Simulation summary

## ordered ZnGa0.5Al0.5 (C2/m), -2.4% isotropic strain within the (001) plane
DFT-PBEsol results
V/N: 15 A^3/atom

## Cd3Zn4SSe6 (Cm), +1.5% uniaxial strain along [010]
hybrid DFT (HSE06) results
V/N: 25 A^3/atom

## H2 Hf1 Se1 (R3m)
MACE-MPA-0 (machine-learned potential) results
V/N: 12 A^3/atom

## Pt2AgAuGa4 (Pm), +2% biaxial strain in the (010) plane
r2SCAN+SOC results
V/N: 17 A^3/atom

## Bi3 La5 (P63/mcm)
SevenNet-0 (machine-learned potential) results
V/N: 35 A^3/atom

## Co1 Ru1 Si2 Ti2 (R3m)
OFR2 results
V/N: 15 A^3/atom

## Cu1 Ir1 Mo1 W1 (Pmm2), uniaxial strain ε = +1% along [010]
DFT (r2SCAN) results
V/N: 14 A^3/atom

## C4H20B4Cl2N2O6 (P-1), under an applied pressure of 2 GPa
rVV10 results
V/N: 8 A^3/atom

## MnP-type PdSi, under an applied pressure of 1.5 GPa
DFT (r2SCAN) results
V/N: 15 A^3/atom
measured: PdSi (Pnma) at ambient pressure: volume 14.51 Å³/atom (diffraction)

## CrPt2Cu (P4/mmm)
hybrid DFT (HSE06) results
V/N: 14 A^3/atom

## chalcopyrite CuGaS2 (I-42d), -2% uniaxial strain along [110]
CHGNet 0.3.0 (machine-learned potential) results
V/N: 19 A^3/atom
measured: unstrained CuGaS2 (I-42d): volume 18.72 Å³/atom (diffraction)

## Cu2 O3 Sr1 (Pmmn), uniaxial strain ε = -2% along [001]
BLYP results
V/N: 14 A^3/atom